DFT results

When Pd4Ag2AlGa (space group Pmmm) (1 + 1 superlattice) is calculated with SevenNet-l3i5 (machine-learned potential), the volume is 15.9 Å³/atom.

We ran DFT-r2SCAN on Ta2VMn (space group P4/mmm) and found that its volume is 14.9 Å³/atom.

When TiNb (space group P-6m2) (3 + 3 superlattice) is calculated with DFT-PBEsol, the volume is 17.3 Å³/atom.

We ran MS-PBEl on TiNbMoRu4Ag (space group P4mm) (2 + 2 superlattice) and found that its volume is 15.0 Å³/atom.

We ran DFT-PBEsol on HfInN2 (space group P4/mmm) (3 + 3 superlattice) and found that its volume is 12.1 Å³/atom.

When HfCu (space group P4/nmm) is calculated with DFT-r2SCAN, the volume is 16.7 Å³/atom.

When Ga2AsP (space group Pca21) (2 + 2 superlattice) is calculated with MACE-MPA-0 (machine-learned potential), the volume is 22.3 Å³/atom.

We ran DFT-PBEsol on ordered ZnGa0.5Al0.5 (space group C2/m) and found that its volume is 15.4 Å³/atom.

When KYbSe2 (space group P63/mmc) is calculated with DFT-PBEsol, the volume is 27.2 Å³/atom. Experimentally, KYbSe2 (R-3m) has a volume of 27.68 Å³/atom (293 K, diffraction).

When Mg2La3Ga (space group Cmmm) is calculated with SevenNet-l3i5 (machine-learned potential), the volume is 29.8 Å³/atom.

We ran DFT-r2SCAN on Co4Ag2AlSn (space group P4/mmm) (2 + 2 superlattice) (remark: doubtful: it relaxed to a cell whose proportions differ from the given one's by over 8%) and found that its volume is 13.9 Å³/atom.

When ZrScCu2Si2 (space group P21/m) (1 + 1 superlattice) is calculated with PET-OMat-S (machine-learned potential), the volume is 15.6 Å³/atom.

When SmMnGa (space group P4/nmm) is calculated with SevenNet-l3i5 (machine-learned potential), the volume is 21.1 Å³/atom.

We ran MACE-MPA-0 (machine-learned potential) on MoAs2 (space group P63/mmc) (remark: doubtful: it relaxed to a cell whose proportions differ from the given one's by over 8%) and found that its volume is 18.7 Å³/atom. When MoAs2 (C2) is measured, the volume is 16.77 Å³/atom (diffraction).

We ran DFT-PBEsol on NbFe2Pt (space group P4/mmm) and found that its volume is 13.2 Å³/atom.

We ran DFT (LDA) on Cs2Al2BiAsH2 (space group P3m1) (1 + 1 superlattice) and found that its volume is 25.6 Å³/atom.

We ran vdW-DF-C09 on KBaSb (space group P63/mmc) and found that its volume is 37.3 Å³/atom.

We ran DFT-PBEsol on MnCoFe2 (space group P4/mmm) (3 + 3 superlattice) and found that its volume is 10.8 Å³/atom.

We ran DFT-r2SCAN on ordered CaMgTa0.5Nb0.5N3 (space group C2) (1 + 1 superlattice) and found that its volume is 14.0 Å³/atom.

When ScGaGeTe (space group P21/m) (2 + 2 superlattice) is calculated with PET-OMat-S (machine-learned potential), the volume is 24.7 Å³/atom.

When NiPtAl4 (space group Pmmn) (2 + 2 superlattice) is calculated with DFT-r2SCAN, the volume is 16.0 Å³/atom.

We ran DFT-r2SCAN on Ta3Nb3GaPt (space group R3) (1 + 1 superlattice) and found that its volume is 17.3 Å³/atom.

When simple hexagonal Sn is calculated with DFT-r2SCAN, the volume is 27.5 Å³/atom. Experiment gives Sn (I41/amd) a volume of 27.06 Å³/atom (298 K, diffraction).

We ran MACE-MPA-0 (machine-learned potential) on PdPtB (space group Pmn21) (1 + 1 superlattice) (remark: doubtful: it relaxed to a cell whose proportions differ from the given one's by over 8%) and found that its volume is 13.3 Å³/atom.

When ζ-Fe2N-type W2C is calculated with DFT-r2SCAN, the volume is 12.5 Å³/atom.

We ran DFT-r2SCAN on LaYIr2Zn (space group Pmmn) (2 + 2 superlattice) and found that its volume is 21.0 Å³/atom.

We ran PET-OMAD-S (machine-learned potential) on AlB2-type CaSi2 (space group P6/mmm) and found that its volume is 19.8 Å³/atom. When CaSi2 (P-3m1) is measured, the volume is 22.25 Å³/atom (diffraction).

When Nb2Ir2SiGe (space group P-6m2) is calculated with PET-OMat-S (machine-learned potential), the volume is 15.4 Å³/atom.

We ran DFT-r2SCAN on Ni2Sn3 (space group P-3m1) and found that its volume is 19.0 Å³/atom.

When Sc4CuAuZnAl (space group R3m) (1 + 1 superlattice) is calculated with MACE-MPA-0 (machine-learned potential), the volume is 18.9 Å³/atom.

We ran GAM on VCoSiGe (space group Pmm2) (1 + 1 superlattice) and found that its volume is 12.1 Å³/atom.

When Cr5Sn (space group Cmmm) is calculated with DFT-PBEsol, the volume is 12.5 Å³/atom.